Sr₈ON₄ (space group #216) by r2SCAN+rVV10 => magnetic moment per atom 0.00 μB/atom
MnV11N6 (space group Cm), (011) surface by r²SCAN => surface energy σ 2.62 J/m^2
CoIr (space group P-6m2) by r²SCAN => magnetic moment per atom 1.30 μB/atom
Al₃SbO₆ (space group #11) by r2SCAN+rVV10 => formation enthalpy -2.82 eV/atom
NiZrSe₅ (space group #11) by r2SCAN+rVV10 => computed energy gap 0.00 eV
Sr₃Nb₂O₈ (space group #12), spin-restricted by r2SCANh => computed Eg (direct) 5.85 eV, ρ_calc 4.70 g/cm^3
YSc₄N₅ (space group #87) by r²SCAN => formation enthalpy -2.09 eV/atom
In2SnO2 (space group I4/mmm) by r2SCAN+rVV10 => formation enthalpy -1.23 eV/atom
TiSe₂S (space group #11) by r2SCAN+rVV10 => volume per atom 20.6 A^3/atom
Er₂Mn₃Rh₄B₆ (space group #166) by r²SCAN (remark: 4f moments left out) => site magnetic moment (max.) 3.78 μB, saturation magnetisation μ_0M_s 0.00 T, Fermi-level spin polarization magnitude 0.00 %, energy by which FM order is favored over the best competing order -116 meV per magnetic atom
Ba₂Zn₁₁Mn₂As₂Te₆Se₆ (space group #115) by HSE06 => computed Eg (direct) 1.30 eV, computed energy gap including spin-orbit interaction 1.27 eV
TiGe (space group Cmcm) by r²SCAN => formation enthalpy -0.62 eV/atom
SmPd₂Al₂ (space group #129) by r²SCAN => formation enthalpy -0.90 eV/atom
BaFeN₂ (space group #64) by r²SCAN => magnetic moment per atom 0.00 μB/atom
MgGaIrO5 (space group P-1) by r²SCAN => magnetic moment per atom 0.00 μB/atom
CuFeO₂ (space group #131) by r2SCAN+U => magnetic moment per atom 0.00 μB/atom; vs lab value: CuFeO2 (delafossite, rhombohedral, R-3m): saturation moment per atom = 1.25 μB (powder, in a saturating field, 8 K, pulsed-field magnetization)